Sr₂HfMoO₆ (No. 225) was studied in rMS-RPBEl, where its volume per atom equals 13.5 Å³/atom.
Y₄AlS₃ (No. 139) was studied in r²SCAN+SOC, where its volume per atom equals 22.7 Å³/atom.
TaPt6Pb (Amm2) (+1% biaxial strain in the (100) plane) was studied in r2SCAN, where its volume per atom equals 16.6 Å³/atom.
SnSi₆C₃Ge₄ (No. 44) was studied in PET-OMAD-S (machine-learned potential), where its volume per atom equals 16.6 Å³/atom.
Within PBEsol, TaNb₂MoCo₈ (No. 156) (at 2.5 GPa) is found to have a volume per atom of 12.0 Å³/atom.
Within r2SCAN, Sr₂HfTiO₆ (No. 123) (at 2.5 GPa) is found to have a volume per atom of 12.8 Å³/atom.
ordered Ge₀.₈₇₅Si₀.₁₂₅C (No. 160) (at 1.5 GPa) was studied in r²SCAN+rVV10, where its volume per atom equals 12.1 Å³/atom.
Within r²SCAN+D3(BJ), InGaTe₃ (No. 36) is found to have a volume per atom of 32.2 Å³/atom.
Within r2SCAN, Zr₃In₂Ga (No. 123) is found to have a volume per atom of 20.9 Å³/atom.
Within PET-MAD-S 1.6 (machine-learned potential), ScRu₂Sb₂ (No. 139) is found to have a volume per atom of 20.5 Å³/atom.
Hf₃IrAu₂Al₃ (No. 189) (at 12 GPa) was studied in MS0, where its volume per atom equals 16.4 Å³/atom.
NbWSe₂Te₂ (No. 156) was studied in r²SCAN+rVV10, where its volume per atom equals 24.1 Å³/atom.
LaEuAg₂Cu₂Ge₄ (No. 21) was studied in PBEsol, where its volume per atom equals 18.8 Å³/atom.
Ag2Cu5 (C2/c) was studied in SevenNet-l3i5 (machine-learned potential), where its volume per atom equals 13.6 Å³/atom.
Within r²SCAN+D3(BJ), C₃H₉ClSi (No. 11) (at 8 GPa) is found to have a volume per atom of 7.8 Å³/atom. Experiment gives C3H9ClSi (P21/m) at ambient pressure a volume of 11.72 Å³/atom (157 K, diffraction).
In₂SnN (No. 194) was studied in HSE06, where its volume per atom equals 19.9 Å³/atom.
Within PBEsol, SrCaTi₄O₁₀ (No. 1) is found to have a volume per atom of 12.9 Å³/atom.
Within MACE-MPA-0 (machine-learned potential), Ba₃Co (No. 65) is found to have a volume per atom of 48.6 Å³/atom.
Ba₂Se₃ (No. 2) was studied in HSE06, where its volume per atom equals 34.1 Å³/atom.
MgAg₂SnTe₄ (No. 40) was studied in HSE06, where its volume per atom equals 33.7 Å³/atom.
CO2-III (Cmce) (at 6 GPa) was studied in rev-vdW-DF2, where its volume per atom equals 10.9 Å³/atom. In experiments on CO2 (Pa-3) at ambient pressure, the volume is 14.82 Å³/atom (150 K, diffraction).
Within r²SCAN+D3(BJ), C₁₀H₆As₄O₄ (No. 69) is found to have a volume per atom of 14.7 Å³/atom.
Within PET-OMAD-S (machine-learned potential), SrTiSb₂ (No. 166) is found to have a volume per atom of 27.3 Å³/atom.
cubic Ba₂BiTaO₆ (at 2.5 GPa) was studied in revTPSS, where its volume per atom equals 15.7 Å³/atom.
gamma-CuTi-type TiAg (+0.8% uniaxial strain along [110]) was studied in HSE06, where its volume per atom equals 17.3 Å³/atom. As measured, unstrained TiAg (P4/mmm) has a volume of 17.17 Å³/atom (diffraction).
Sc3O (P63/mcm) was studied in HSE12s+SOC, where its volume per atom equals 18.3 Å³/atom.
Within r2SCAN, MnAl (No. 221) (+1.5% uniaxial strain along [111]) (remark: doubtful) is found to have a volume per atom of 14.0 Å³/atom.
C₈H₈BrNO₂ (No. 4) was studied in r²SCAN+D3(BJ)-ATM, where its volume per atom equals 10.4 Å³/atom. In the lab, C8H8BrNO2 (P21) shows a volume of 10.97 Å³/atom (296 K, diffraction).
Within r2SCAN, Sr₂PtZn₃Ga₄ (No. 115) is found to have a volume per atom of 20.1 Å³/atom.
In₄GeS₃ (No. 139) (at 0.5 GPa) was studied in MACE-MPA-0 (machine-learned potential), where its volume per atom equals 22.5 Å³/atom.
Within SevenNet-l3i5+D3(BJ) (machine-learned potential), C12H12N2S2 (P-1) (at 3 GPa) is found to have a volume per atom of 8.6 Å³/atom.
In₄P₂BiSb (No. 25) was studied in LDA, where its volume per atom equals 29.9 Å³/atom.